BN (boron nitride) (F-43m, no. 216), (110)-oriented surface, film thickness 7.7 Å / PBE0@PBE / calculated smallest direct gap: 5.364 eV [lab value: BN (hexagonal (layered), P63/mmc): smallest direct gap = 6.42 eV (film, 300 K, photocurrent excitation spectroscopy)]
zinc-blende GaN (F-43m) / r²SCAN / mean electronic relative permittivity: 5.502 [lab value: electronic permittivity = 5.35 (zinc blende, single crystal, 300 K)]
WP2 (tungsten diphosphide) (Cmc21, no. 36) / optB88-vdW / density of states within about 0.4 eV of the Fermi level: 0.180 states/eV per atom
Al6PAs4Sb (P3m1, no. 156), sulfur-for-arsenic substitution (S(As)) (site 3 of 4), 1 out of 16 / PBE / lattice constant a: 4.084 Å / lattice constant c: 19.93 Å / mean distance from the doped site to its 4 nearest neighbours: 2.495 Å / change in volume per atom: -0.471 %
CdZn3SeSTe2 (Cm, no. 8) / PBE / volume: 27.0 Å³/atom
SnGe4Se2Te3 (Cm, no. 8) / LDA (remark: doubtful: it includes the strain energy of another functional's geometry) / formation energy: -0.15 eV/atom
NbWTe3S, 2D form / MACE-MPA-0 (machine-learned potential) / formation energy: -0.42 eV/atom
Ga4Te3Se (P3m1, no. 156), neutral interstitial lithium atom (Li(i)), in-plane strain: +2.25% biaxial, plane: (0001), cell size: 32 atoms, μi = μi(pure element) / MACE-MPA-0+D3(BJ) (machine-learned potential) / formation energy: -0.95 eV
HfWSn2Si4O16 (P-4m2, no. 115) / PBE / volume: 11.0 Å³/atom
RbLi2H3 (P-3m1, no. 164) / r²SCAN / lattice constant a: 3.301 Å / lattice constant c: 8.456 Å
W4MoN5 (P-6m2, no. 187), boron-for-nitrogen substitution (B(N)) (site 1 of 3), 1 out of 20 / optB88-vdW (remark: doubtful: the cells may differ in a second way, such as a distortion that only some of them made, so their differences needn't come from the stated change) / density of states within about 0.4 eV of the Fermi level: 0.496 states/eV per atom
β-HgS (F-43m), (110) surface, 16.6 Å film / PBEsol+D3(BJ) / electron affinity: 5.26 eV